Calculated properties

Pt2Pd2Ni2Si3 [Amm2, No. 38] was studied in SevenNet-l3i5 (machine-learned potential) (remark: doubtful: it relaxed to a cell whose proportions differ from the given one's by over 8%), where its shear modulus (Hill average) equals 38.20 GPa, its Young's modulus (Hill average) equals 107.2 GPa, its highest zone-centre vibration of the computed cell equals 401.1 cm⁻¹, its energy of mixing from Pd4Pt2Si3 and Ni4Pt2Si3 in the Amm2 structure equals 47.62 meV/atom, its Poisson's ratio (Hill average) equals 0.404 and its longitudinal speed of sound in a polycrystal equals 4.706 km/s.
Within PET-OMat-S (machine-learned potential), a neutral vacancy on the Se sublattice (VSe) (site 6 of 7) in Mo2W2Se7Te [Pm, No. 6] (24-atom cell, μ_i = μ_i(pure element)) (remark: doubtful: it includes the strain energy of another functional's geometry) is found to have a formation energy of 2.9 eV.
Within rigid-ion Morse (force field), the (11-20) surface of ordered Mg0.5Zn0.5O [R3m, No. 160] (9.8 Å thick film) is found to have a surface energy of 1.3 J/m².
Within AM05, In3GaTe4 [I-42m] is found to have a volume of 31 Å³ per atom.
SrBa2Si6 [P-1, No. 2] was studied in DFT (PBE), where its density of states within about 0.4 eV of the Fermi level equals 0.235 states/eV per atom.
Within DFT (PBEsol), Mn substituting for Nb (MnNb) in D022 niobium trialuminide (doped with 11.1% manganese) is found to have a lattice constant a of 3.818 Å, a lattice constant c of 8.503 Å, a mean distance from the doped site to its 12 nearest neighbours of 2.770 Å and a change in volume per atom of -1.027 %.
A neutral O vacancy (site 4 of 6) in TiSiO4 [P2] (36-atom cell) was studied in HSE06 hybrid DFT, where its computed widest gap near the Fermi level equals 4.175 eV and its computed gap between filled and empty levels equals 4.175 eV.
rock-salt lead telluride was studied in MACE-MPA-0 (machine-learned potential), where its longitudinal speed of sound in a polycrystal equals 2.891 km/s, its transverse speed of sound in a polycrystal equals 1.610 km/s and its elastic Debye temperature equals 162.6 K. As measured, it has a longitudinal speed of sound of 2910 m/s (rock-salt, ultrasonic), a transverse speed of sound of 1600 m/s, or 1.6 km/s (NaCl type) and a Debye temperature of 176.7 K (rock salt, 0 K, from elastic constants, ultrasonic wave velocity).
Within DFT (PBEsol), ruthenium dioxide [P4_2/mnm, No. 136] is found to have a density of states within about 0.2 eV of the Fermi level of 0.573 states/eV per atom.
rock-salt zirconium nitride [Fm-3m, No. 225] was studied in DFT (PBE) (remark: doubtful: it includes the strain energy of another functional's geometry), where its formation energy equals -1.7 eV per atom. Experimentally, ZrN (Fm-3m) has a formation enthalpy of -364.91 kJ/mol (298 K).
Within DFT (PBEsol), the (11-20) surface of Ca2P [R-3m, No. 166] (6.2 Å thick film) is found to have a work function of 2.8 eV.
The (100) surface of dinickel boride [I4/mcm, No. 140] (9.9 Å thick film) was studied in DFT (PBEsol), where its density of states within about 0.2 eV of the Fermi level equals 0.723 states/eV per atom.
Within MACE-MPA-0 (machine-learned potential), the neutral O interstitial (O_i) in Ge2Si [P3m1, No. 156] (supercell of 36 atoms, under silicon-rich conditions) (remark: doubtful) is found to have a formation energy of -2.1 eV.
Within r2SCAN+D3(BJ)-ATM, a two-dimensional structure of Pt3Se4S2 [R3, No. 146] (number of layers: 1) is found to have a formation energy of -0.4 eV per atom.
S substituting for I (SI) (site 2 of 2) in beta-bismuth monoiodide [C2/m, No. 12] (1 in every 12 substituted) was studied in DFT-LDA (remark: doubtful), where its net spin moment of the cell equals 0.000 μB and its largest spin moment on one atom equals 0.000 μB.
Within r2SCAN meta-GGA, In3SrNaP4 [P-43m, No. 215] is found to have a lattice constant a of 6.294 Å.
Within MACE-MPA-0 (machine-learned potential), M-yttrium tantalate is found to have a formation energy of -3.4 eV per atom. Experiment gives it a formation enthalpy of -2067 kJ/mol, or -3.571 eV/atom (powder, 298 K, oxide melt solution calorimetry).
Within DFT (PBEsol), the (10-10) surface of C14 Mg2Ca (10.8 Å thick film) (remark: doubtful) is found to have a density of states within about 0.2 eV of the Fermi level of 0.846 states/eV per atom.
A sheet of 3R-MoTe2 [R3m] (2 layers) was studied in r2SCAN+rVV10 (remark: doubtful), where its ionization energy equals 5.1 eV. Experiment gives MoTe2 (P63/mmc) an ionisation energy of 4.9 eV ((0001) face, photoemission).
Nb3CN2 [R32, No. 155] was studied in DFT-LDA, where its density of states within about 0.4 eV of the Fermi level equals 0.394 states/eV per atom.
Cd substituting for In (CdIn) in InB3P2Sb2 [R3m, No. 160] (1 in every 4 substituted) was studied in PW91, where its computed gap between filled and empty levels equals 0.000 eV.
Within revPBE, the (0001) surface of β-germanium nitride [P6_3/m, No. 176] (7.7 Å thick film) (remark: doubtful: it includes the strain energy of another functional's geometry) is found to have a surface energy of 1.8 J/m².
Within PET-MAD-S 1.6+D3(BJ) (machine-learned potential), Al2In2PAs3 [Cm, No. 8] is found to have a volume of 24 Å³ per atom.
A two-dimensional structure of Ge4H was studied in revPBE+D3(BJ), where its computed smallest direct gap equals 0.166 eV.
Within HSE06 hybrid DFT, Li2MnFeAs2O8 [Pmc21] (remark: not the ground state) is found to have a computed band gap of 2.4 eV.
The neutral Li interstitial (Li_i) in BST50 [P4mm, No. 99] (30-atom cell, μ_i = μ_i(pure element)) was studied in PET-OMat-S (machine-learned potential), where its formation energy equals 0.5 eV.
Within DFT-LDA, Pd substituting for Au (PdAu) in yuanjiangite (SnAu) (doped with 6.25% palladium) is found to have a lattice constant a of 4.275 Å, a lattice constant c of 5.501 Å, a mean distance from the doped site to its 8 nearest neighbours of 2.750 Å and a change in volume per atom of -1.241 %.
Within PBE+D3, AlIn4PAs4 [R3m, No. 160] (remark: doubtful: the gap is so narrow that the bands may be crossed or inverted) is found to have a computed smallest direct gap of 0.048 eV.
Within DFT (PBEsol), the (101) surface of Zr2Si [I4/mcm] (4.1 Å film) is found to have a mean distance to the nearest neighbour of 2.683 Å, a distance between the film's outermost nuclei of 2.580 Å and a shortest distance between two atoms of 2.571 Å.
Within SCAN, TiTaAl6 [P4/mmm] is found to have a density of states within about 0.4 eV of the Fermi level of 0.294 states/eV per atom.
Within PET-MAD-S 1.6 (machine-learned potential), GaInS3 [R32, No. 155] is found to have a shear modulus (Hill average) of 26.34 GPa, a Young's modulus (Hill average) of 71.84 GPa, an elastic constant C11 of 138.3 GPa, an elastic constant C12 of 81.31 GPa, an elastic constant C13 of 54.64 GPa and an elastic constant C33 of 135.8 GPa.
TiMo [Cmmm] was studied in DFT (PBEsol), where its density of states within about 0.2 eV of the Fermi level equals 1.164 states/eV per atom and its mean Fermi velocity equals 4.559 10⁵ m/s.